RbFeTe2O8 in C2/m; r2SCAN+U; density: 4.32 g/cm³; energy above competing phases: 135 meV/atom
NaLa3SnS3 in Pm-3m; r2SCAN+rVV10 (remark: the crystal is unstable); energy to give off solid S: 2.69 eV per S atom
CaLa2PtO6 in P21/c; r2SCAN+rVV10; computed band gap: 2.77 eV
ThCr2Si2-type BaCu2S2; r2SCAN+rVV10; formation energy: -1.14 eV/atom
Sr3CaMnO5 in C2/m; r2SCAN+U (remark: the magnetic order is undecided); net magnetic moment: 0.00 μB/atom
TiIrSi in Pnma; r2SCAN; shear modulus: 112 GPa; Young's modulus: 288 GPa
CaMn2Cl6 in C2/m; r2SCAN+rVV10; formation energy: -2.03 eV/atom
Zr3Cd in P4/mmm; r2SCAN; bulk modulus: 93 GPa
SrZn2P2 in P-3m1; r2SCAN; density: 4.55 g/cm³; energy above competing phases: -98 meV/atom; cohesive energy: 3.14 eV/atom
Cs2Ba2PtPo2 in R-3m; r2SCAN; net magnetic moment: 0.00 μB/atom
Ba3Al2Si2 in Immm; r2SCAN; volume: 31.7 Å³/atom; vs observed: volume 29.86 Å³/atom (diffraction)
LaRhPtAl in Cmcm; r2SCAN; volume: 20.2 Å³/atom